rev-vdW-DF2 run on W₃NbS₇Se (P3m1), at 4 GPa finished: volumetric strain = -6.280 %
r2SCAN run on VTi₅ (Amm2) finished: formation energy from the elements = 0.08 eV atom⁻¹
TPSS run on Al₃IrTa₂ (P6₃/mmc), at 8 GPa finished: calculated band gap = 0.00 eV
PBEsol+SOC run on TaBAsO (P4/nmm) finished: electronic density of states near the Fermi level (within about 0.2 eV) = 0.508 states/eV per atom
r2SCAN run on IrF₄ (Fdd2) finished: length of lattice vector a = 9.246 Å, b = 9.734 Å, c-axis lattice parameter = 5.667 Å, ρ = 6.987 g/cm^3, average nearest-neighbour interatomic distance = 1.927 Å, smallest first-neighbour distance of iridium = 1.873 Å; vs experimental value: a = 9.64 Å (296 K, X-ray powder diffraction, on the paper's own axes)
CHGNet 0.3.0 (machine-learned potential) run on InPd₄Ni (Cmmm), at 6 GPa finished: V/N = 15.0 Å^3/atom
PBEsol run on Pd5Au2Cu (I4/mmm), +2.25% uniaxial strain along [100] finished: V/N = 14.9 Å^3/atom
EAM (force field) run on Pt5NiCu4 (P4/mmm) finished: G_VRH = 53.41 GPa, Young's modulus E in the Hill approximation = 147.0 GPa, elastic stiffness coefficient c11 = 286.2 GPa, elastic stiffness coefficient c12 = 138.5 GPa, elastic stiffness coefficient c13 = 179.6 GPa, elastic stiffness coefficient c33 = 220.0 GPa
PBEsol run on PdNi2In (P4/mmm) finished: magnetization M = 0.15 μ_B/atom
PBEsol run on Cu₃Ir (C2/m) finished: V/N = 12.2 Å^3/atom
LDA run on NbNiO₃ (R3̄c) finished: magnetization M = 0.20 μ_B/atom
r2SCAN run on Ba₃As₂S₈ (P3̄m1), -0.75% biaxial strain in the (0001) plane finished: electron band mass = 0.39 m0